Computed values

EAM (force field) run on Au1 Cu2 (P3̄m1), -3% strain applied along the [0001] axis (remark: without LO-TO splitting) finished: top optical phonon = 278 cm-1
MACE-MPA-0 (machine-learned potential) run on La1 Lu1 O8 Ta2 (P2) (remark: without LO-TO splitting) finished: top optical phonon = 772 cm-1
PET-OMAD-S (machine-learned potential) run on B2 MgLa (Pm3̄m) (remark: without LO-TO splitting) finished: top optical phonon = 192 cm-1
GGA-PBEsol run on bismuth antimonate (Cmmm), -0.8% (001) biaxial strain (remark: without LO-TO splitting) finished: top optical phonon = 702 cm-1; vs experiment: unstrained BiSbO4 (C2/c): highest zone-centre phonon 783 cm⁻¹ (powder, Raman)
PET-OMAD-S+D3(BJ) (machine-learned potential) run on zinc-blende copper(I) chloride (F4̄3m) (remark: without LO-TO splitting) finished: top optical phonon = 189 cm-1; vs experiment: highest zone-centre phonon 173 cm⁻¹ (single crystal, 80 K, Raman)
PET-OMAD-S (machine-learned potential) run on S6 Sn1 Sr1 Ti2 (P4/mmm) (remark: without LO-TO splitting) finished: top optical phonon = 402 cm-1
CHGNet 0.3.0 (machine-learned potential) run on Al1 As1 B1 N1 (R3m), -2.25% (0001) biaxial strain (remark: without LO-TO splitting) finished: top optical phonon = 564 cm-1
DFT-LDA run on tin selenide, 2D sheet (remark: without LO-TO splitting) finished: top optical phonon = 160 cm-1
GGA-PBE run on Ge3 Si3 Sn2 (P3m1) (remark: without LO-TO splitting) finished: top optical phonon = 403 cm-1
GGA-PBE run on Cd1 Hg1 Se2 (P3m1), ε = +2.4% along [11̄00], all other strain components zero (remark: without LO-TO splitting) finished: top optical phonon = 163 cm-1
MACE-MPA-0+D3(BJ) (machine-learned potential) run on Ga4Al4N7P (Cm) (remark: without LO-TO splitting) finished: top optical phonon = 742 cm-1
MEAM (force field) run on rock-salt titanium nitride, +1.5% strain applied along the [110] axis (remark: without LO-TO splitting) finished: top optical phonon = 485 cm-1
SevenNet-0 (machine-learned potential) run on Sc2PtPdBi2 (R3m) (remark: without LO-TO splitting) finished: top optical phonon = 169 cm-1
PET-OMat-S+D3(BJ) (machine-learned potential) run on Al1 N3 Sc2 (I4/mmm), +2.4% (110) biaxial strain (remark: without LO-TO splitting) finished: top optical phonon = 683 cm-1
GGA-PBEsol run on Nb1 Ti1 (Pm3̄m) (remark: without LO-TO splitting) finished: top optical phonon = 219 cm-1
rev-vdW-DF2 run on B2 N1 P1 (P6̄m2) (remark: without LO-TO splitting) finished: top optical phonon = 1339 cm-1
PBE+D4 run on Al1 In1 Sb2 (I4̄2d), +2% (001) biaxial strain (remark: without LO-TO splitting) finished: top optical phonon = 301 cm-1
PET-OMat-S (machine-learned potential) run on Mg4 Sb4 Sr1 Yb1 (P2/m) (remark: without LO-TO splitting) finished: top optical phonon = 248 cm-1
GGA-PBEsol run on Al1 B2 N4 Sc1 (R3m) (remark: without LO-TO splitting) finished: top optical phonon = 1114 cm-1
GGA-PBEsol run on strontium zirconate (Amm2) (remark: without LO-TO splitting) finished: top optical phonon = 571 cm-1
GGA-PBEsol run on Al1 N2 Sc1 (C2/m), -0.8% (010) biaxial strain (remark: without LO-TO splitting) finished: top optical phonon = 722 cm-1
PBE+D3(BJ) run on silver sulfide (Fm3̄m), constrained to the Na₂S lattice (remark: without LO-TO splitting) finished: top optical phonon = 46 cm-1
MEAM (force field) run on Co1 Fe7 (Immm) (remark: without LO-TO splitting) finished: top optical phonon = 298 cm-1
DFT-LDA run on chalcopyrite silver indium selenide (I4̄2d) (remark: without LO-TO splitting) finished: top optical phonon = 211 cm-1; vs experiment: highest zone-centre phonon 219 cm⁻¹ (single crystal, polarised far-infrared reflectivity at room temperature)